Computed values

2H epsilon-gallium selenide, two-dimensional (2D) nanosheet, 4 layers by revPBE+D3(BJ) → theoretical Eg 1.17 eV [experiment: GaSe (P-6m2): optical gap = 2.4 eV (film, 2 layers, photoluminescence)]
β-indium monoselenide, two-dimensional (2D) nanosheet, 1 layer by r2SCAN+D3(BJ) → electron affinity χ 4.20 eV [experiment: InSe (layered, R3m): electron affinity = 4.45 eV (few layers)]
W3S4Se2 (Cm), two-dimensional (2D) nanosheet, 3 layers by DFT-LDA (remark: doubtful) → electron affinity χ 3.74 eV
WGeSi, slab cut parallel to the (001) plane, about 12 Å thick ({110} on the underlying tetragonal axes) by DFT (PBE) → theoretical Eg 0.00 eV
indium oxide (In2O3) (R3m), neutral oxygen vacancy (VO) (site 2 of 3), 35-atom cell, O-rich by DFT (PBEsol) → defect formation energy 3.09 eV
NaAgGeS3 (P2_1) by DFT (r2SCAN) → E_f -0.64 eV/atom
Ni2Pd2GeSi3 (Pm) by PET-OMat-S (machine-learned potential) → volume 14.0 A^3/atom
antimony trisulfide (Sb2S3) (R-3m) by PBE+D3(BJ) → volume 23.6 A^3/atom [experiment: Sb2S3 (Pnma): volume = 24.41 Å³/atom (diffraction)]
ordered Cs0.5K0.5Br (R-3m), (11-20) surface, 9.9 Å film by DFT (PBE) → surface energy γ 0.17 J/m2
ordered Si0.25Ge0.75 (P-4m2) by PET-OMAD-S (machine-learned potential) → θD from the mean sound velocity 357.7 K
Zr2TiNbN4 (C2/m) by PET-MAD-S 1.6 (machine-learned potential) → GH 122.3 GPa, E_Hill 311.2 GPa, Poisson's ratio (Hill) 0.272, vL (polycrystal) 7.439 km/s, transverse sound velocity vt of the polycrystalline aggregate 4.161 km/s, θD from the mean sound velocity 617.3 K
ordered Mg0.5Cd0.5I2 (P2_1/m) by revPBE+D3 → effective mass of electrons 0.34 m0
CdZn3S2Te2 (Cmm2) by Stillinger-Weber (force field) → volume 25.3 A^3/atom
InGaAl2Sb4 (P1), tin dopant on an aluminum site (SnAl) (site 2 of 2), 1 in 8 by DFT (PBE) → length of lattice vector a 4.495 Å, b-axis lattice constant 7.823 Å, c lattice constant 7.800 Å, avg. dopant–NN distance (4 neighbors) 2.892 Å, volumetric strain based on volume per atom 2.462 %
rock-salt ZrN (Fm-3m), P substituting for N, 1 in 16 by DFT (r2SCAN) (remark: doubtful) → substitutional energy 3.26 eV
GeSi2C3 (P3m1), neutral carbon vacancy (VC) (next to 3 Ge and 1 Si), 24-atom cell, from the pure elements by DFT-LDA (remark: doubtful: it includes the strain energy of another functional's geometry) → defect formation energy 2.40 eV
Na2ThF6 (P-62m) by r2SCAN+rVV10 → theoretical widest gap in the density of states around EF 7.328 eV, theoretical occupied-unoccupied gap 7.328 eV
ordered WS1.5Se0.5 (P2_1/m), two-dimensional (2D) nanosheet, 1 layer by DFT-LDA (remark: doubtful) → ionisation energy 5.65 eV
LiCrPBr (P3m1), (11-20) surface, 5.3 Å film by DFT (PBEsol) → surface energy γ 0.76 J/m2
GaBP2 (R3m), (11-20) surface, 3.5 Å film by HSE06@PBE → theoretical Eg 2.31 eV
Ca2Si3C (R32), neutral C vacancy, 24-atom cell by DFT (PBE) → D(E) averaged from about 0.4 eV below to about 0.4 eV above EF 0.292 states/eV per atom
Ti2VCN2 (P3m1) by DFT (PBEsol) → length of lattice vector a 2.960 Å, c lattice constant 7.231 Å, crystal density 5.649 g/cm3, mean nearest-neighbour (NN) spacing 2.076 Å, smallest interatomic separation 2.053 Å
yttrium tantalate (YTaO4) (P2/c), (010) surface, 10.7 Å film by DFT-LDA → mean nearest-neighbour (NN) spacing 1.937 Å, slab thickness d between the centres of the outermost atoms 9.851 Å, smallest interatomic separation 1.824 Å
IrCoCu2Al4 (Cmm2), neutral iridium on the copper site (IrCu), 32-atom cell by DFT (PBE) → average outward displacement of the defect's nearest neighbors 0.019 Å, largest host-atom relaxation distance 0.087 Å